First-principles data

| Crystal | Symmetry | Case | Theory | Remark | Result | experimental value |
|---|---|---|---|---|---|---|
| Cu₂HgSiS₄ | Pmn2₁, No. 31 | Hg-site Mo (MoHg), 1 of 4 replaced | r2SCAN | - | a 7.678 angstrom; unit cell dimension b 6.391 angstrom; c lattice constant 6.183 angstrom; doped-site bond distance d_avg, averaged over the 4 nearest neighbours 2.416 angstrom; relative change in volume per atom -1.310 % | - |
| Ba₂Sr₂P₂O | I4/mmm, No. 139 | - | SevenNet-0 (machine-learned potential) | - | volume 28.8 Å^3/atom | - |
| CuBSSe | Cc, No. 9 | - | PET-OMAD-S (machine-learned potential) | - | formation enthalpy -0.28 eV/atom | - |
| MnBiS₂Br | C2/m, No. 12 | - | r2SCAN | not the ground state | a 12.73 angstrom; unit cell dimension b 3.936 angstrom; c lattice constant 9.528 angstrom | a = 12.767, b = 3.947, c = 9.574 Å (on the paper's own axes) |